ZnN2O6 (Pa-3), -1.5% uniaxial strain along [111] by PET-MAD-S 1.6+D3(BJ) (machine-learned potential) -> strain energy per atom 0.442 meV per atom, σ (uniaxial, tension positive) -0.814 GPa
Ge4 Pd1 Pt3 (Pm) by RPBE -> theoretical bandgap 0.00 eV
TaAs (I41md) by GGA-PBEsol -> Voigt–Reuss–Hill shear modulus 98.63 GPa, Hill Young's modulus E_H 252.5 GPa, C11 309.1 GPa, C12 169.4 GPa, C13 131.1 GPa, C33 257.9 GPa
As2 Ga4 N1 Sb1 (Pmm2) by PET-OMAD-S (machine-learned potential) -> lowest ω_opt(Γ) (< 0 if imaginary) 49.37 cm-1
O1 Zn1 (F4̄3m) by rigid-ion Morse (force field) -> polycrystalline longitudinal sound velocity 5.906 km s⁻¹, transverse wave speed c_T in a polycrystalline solid 2.560 km s⁻¹, Debye temperature Θ_D from the average sound velocity 379.7 K; vs lab value: O1 Zn1 (P63mc): longitudinal speed of sound 6340 m/s, transverse speed of sound 2945 m/s (single crystal, thickness shear mode), Debye temperature 416 K
N8 Si5 Zr1 (I4̄) by GFN1-xTB (tight binding) -> average electron effective mass 4.13 m_e
Br3 Cl3 Cs2 Pb2 (P4̄m2), at 2 GPa by GGA-PBEsol -> harmonic average of the effective mass of holes over crystal directions 0.117 m_e
Ge1 O4 Sn1 (Pnc2), +1.5% biaxial strain in the (001) plane by rev-vdW-DF2 (remark: doubtful) -> harmonic average of the effective mass of holes over crystal directions 1.916 m_e
NiAs-type PtSn, +2% uniaxial strain along [11-20] by GGA-PBE -> density of states at the Fermi level 0.387 states/eV per atom, average v_F 9.405 10⁵ m/s, strain energy per atom 1.396 meV per atom, σ (uniaxial, tension positive) 1.242 GPa
Co3 Ge1 Pt1 Si3 (Pm) by revPBE -> cell volume per atom 13.2 Å³/atom
O4 Si1 Sn1 (Fmmm), on the lattice of GeSiO4 by HSE06@PBE -> theoretical bandgap 4.37 eV
Ge2 O8 Si1 Sn1 (C2/m), +1% uniaxial strain along [001], other dimensions held by PBE+D3(BJ) -> theoretical bandgap 1.63 eV
In2 P1 Sb1 (P4̄m2) by PBE0 -> theoretical bandgap 0.85 eV
MnFe2Co4Ni5 (Pmmm), at 4 GPa by GGA-PBE -> density of states N(E) averaged over approximately E_F ± 0.4 eV 1.009 states/eV per atom, spin polarisation in the vicinity of the Fermi level -11.78 %, maximum site-projected spin moment 2.698 μ_B
Ba2 O6 Pb1 Zr1 (Fm3̄m), -2% biaxial strain in the (001) plane by GGA-PBEsol (remark: doubtful) -> harmonic average of the effective mass of holes over crystal directions 1.239 m_e
Si7 Sn1 (P4̄3m) by GGA-PBEsol (remark: doubtful: the gap is so narrow that the bands may be crossed or inverted) -> theoretical direct band gap 0.095 eV
layered Li₂MnO₃ by CHGNet 0.3.0 (machine-learned potential) -> cell volume per atom 8.7 Å³/atom; vs lab value: volume 8.24 Å³/atom (diffraction)
Ge2 Ir1 Pd1 (P2₁) by GGA-PBE -> E_f -0.23 eV/atom
As1 O5 V1 (Pmn2₁), -0.75% biaxial strain in the (001) plane by PET-OMat-S+D3(BJ) (machine-learned potential) -> cell volume per atom 13.1 Å³/atom; vs lab value: unstrained As1 O5 V1 (P21/c): volume 11.92 Å³/atom (298 K, diffraction)
As5 Ga3 In2 (I4̄m2), +2.25% uniaxial strain along [110] by MACE-MPA-0 (machine-learned potential) -> lowest ω_opt(Γ) (< 0 if imaginary) 48.01 cm-1
Pb2HfTiO6 (Fm-3m) by GGA-PBEsol (remark: without LO-TO splitting) -> highest Γ-point phonon frequency 831 cm-1
Ba2CdGe2O7 (P-421m) by r²SCAN -> harmonic average of the effective mass of holes over crystal directions 2.882 m_e
Ag3 Au1 Mg4 (Im3̄m), -0.75% biaxial strain in the (001) plane by EAM (force field) -> cell volume per atom 19.5 Å³/atom
Au2 Ge1 Li4 Pb1 (R3m) by GGA-PBEsol -> density of states N(E) averaged over approximately E_F ± 0.2 eV 0.246 states/eV per atom
Al2 Ga5 In1 N8 (I4̄m2), +1% biaxial strain in the (001) plane, other dimensions held by GGA-PBEsol -> theoretical direct band gap 1.584 eV
Fe3 Ge1 Mn3 Sn1 (P6̄m2), at 10 GPa by GGA-PBE -> density of states N(E) averaged over approximately E_F ± 0.2 eV 0.782 states/eV per atom, spin polarisation in the vicinity of the Fermi level 22.19 %, maximum site-projected spin moment 1.758 μ_B
In3AlN4 (R3m) by CHGNet 0.3.0 (machine-learned potential) -> cell volume per atom 14.7 Å³/atom
B2 Cr1 W1 (Amm2), +1.2% biaxial strain in the (100) plane by LDA -> cell volume per atom 9.3 Å³/atom
Mg3 O5 Zn2 (R3̄m) by r²SCAN+D3(BJ) -> theoretical bandgap 3.75 eV
HfZr2GeO8 (Imm2) by GGA-PBE -> cell volume per atom 12.2 Å³/atom
Pb2 Se2 Sn1 Te1 (Immm) by GGA-PBEsol -> cell volume per atom 29.1 Å³/atom
Pt1 Sn1 Th1 (F4̄3m) by GGA-PBEsol -> B_0 120 GPa